First-principles data

1. monoclinic ordered Ta₀.₂Nb₀.₈C (#12): DFT-PBEsol average DOS within approximately ±0.2 eV of the Fermi level 0.347 states/eV per atom
2. monoclinic Na₃BS₃ (sodium orthothioborate) (#15), [001]–[010] shear strain: +3%: DFT-PBEsol static dielectric constant 13.8
3. orthorhombic ordered Hf₀.₅Ti₀.₅O₂ (#30), ε_biax = -2.4% in the (001) plane: LAK (remark: doubtful) conduction-band effective mass 2.15 m0
4. rhombohedral ordered Sn₀.₅Si₀.₅O₂ (#166): rigid-ion Morse (force field) (remark: without LO-TO splitting) highest-frequency Γ mode without LO–TO splitting 1047 cm^-1
5. caesium silver antimony bromide double perovskite: LAK m_h* (harmonic average over directions) 0.393 m0
6. zinc-blende AlAs (F-43m): DFT (r2SCAN) V/N 22.9 Å³/atom; vs experimental value: volume = 22.67 Å³/atom (diffraction)
7. rutile tin(IV) oxide: DFT (LDA) calculated direct gap E_g,dir 0.821 eV; vs experimental value: band gap = 3.6 eV (bulk)
8. trigonal ordered Ga₀.₅Al₀.₅N (#156), ε_biax = +3% in the (0001) plane: PBE+D3(BJ) calculated band-gap energy 2.48 eV
9. defect chalcopyrite zinc indium telluride, ε_biax = -0.8% in the (001) plane: PET-MAD-S 1.6 (machine-learned potential) V/N 33.9 Å³/atom
10. cubic Fe1 Pd1 (#221), constrained to the CoFe lattice: DFT (LDA) magnetic moment 1.34 μ_B/atom; vs experimental value: unstrained Fe0.5Pd0.5 (alloy, Fm-3m): saturation moment per atom = 1.586 μB
11. hexagonal SnO (tin(II) oxide) (#186): rev-vdW-DF2 ΔE_f -1.03 eV per atom; vs experimental value: SnO (P4/nmm): formation enthalpy = -285.8 kJ/mol, or -1.481 eV/atom (298 K)
12. rhombohedral Cr1 In1 O3 (#161): hybrid DFT (HSE06) largest atomic spin magnetic moment 2.893 μB; vs experimental value: Cr1 In1 O3 (Pnma): ordered moment = 2.5 μB (for Cr, at 1.5 K, by neutron diffraction, on a polycrystal)